Simulation summary

Task: estimate the WC result for tetragonal Sr3In2O6 (space group I4/mmm, No. 139).
Answer: hole mass (harmonic mean over directions) 0.875 m_e

Task: estimate the r²SCAN result for orthorhombic In3GaP3As (space group Amm2, No. 38).
Answer: formation energy -0.39 eV per atom

Q: What does PBEsol give for MgAg2Zn (space group Fm-3m)?
A: The volume is 16.2 Å³ per atom.
In experiments on MgAg2Zn (Fm-3m), the volume is 16.78 Å³/atom (diffraction).

Task: estimate the MACE-MPA-0 (machine-learned potential) result for rhombohedral ordered AlAs0.25Sb0.75 (space group R3m, No. 160) (at the lattice parameters of Ga4AsSb3).
Answer: lowest optical phonon at the zone centre (negative if imaginary) 43.83 cm⁻¹

Q: What does PET-OMat-S (machine-learned potential) give for cubic LiRuPdIn (space group F-43m, No. 216)?
A: The shear modulus (Hill average) is 40.24 GPa, the Young's modulus (Hill average) is 108.2 GPa, the elastic constant C11 is 145.8 GPa, the elastic constant C12 is 100.8 GPa, the elastic constant C44 is 59.35 GPa and the Poisson's ratio (Hill average) is 0.344.

Q: What does PBEsol give for orthorhombic PbZnS2 (space group Pmn21, No. 31)?
A: The volume is 23.9 Å³ per atom.

Task: estimate the MACE-MPA-0 (machine-learned potential) result for monoclinic MgCdHgZnS4 (space group Pm, No. 6).
Answer: lowest optical phonon at the zone centre (negative if imaginary) 35.07 cm⁻¹

Q: What does HSE12s give for tetragonal Cd2InBi (space group P4/mmm, No. 123)?
A: The calculated band gap is 0.00 eV.

Task: estimate the PBEsol result for trigonal Th2NAsO (space group P3m1, No. 156).
Answer: calculated smallest direct gap 0.963 eV

Q: What does r²SCAN give for RbHg4P2Bi (space group R-3m)?
A: The density is 8.331 g/cm³, the mean distance to the nearest neighbour is 2.766 Å, the lattice constant a is 4.427 Å, the lattice constant c is 40.83 Å and the mean distance from the Hg site to its first shell of neighbours is 2.577 Å.

Task: estimate the rMS-RPBEl result for orthorhombic BaMg2SeS2 (space group Immm, No. 71).
Answer: volume 24.9 Å³ per atom

Q: What does HSE06 give for cubic FrRbTiCl6 (space group F-43m, No. 216) (remark: doubtful)?
A: The hole mass (harmonic mean over directions) is 2.374 m_e.

Q: What does PBEsol give for cubic Nb3Rh (space group Fm-3m, No. 225)?
A: The volume is 16.3 Å³ per atom.
Experiment gives Nb3Rh (Pm-3n) a volume of 16.73 Å³/atom (diffraction).

Task: estimate the r²SCAN+rVV10 result for trigonal W3MoSe2Te6 (space group P3m1, No. 156).
Answer: volume 24.3 Å³ per atom

Q: What does PBEsol give for tetragonal HfAg2 (space group P4/nmm, No. 129)?
A: The bulk modulus is 120 GPa.

Q: What does PBEsol give for hexagonal HfZrMoN3 (space group P-6m2, No. 187) (remark: doubtful)?
A: The resistivity at 300 K is 145.3 μΩ cm.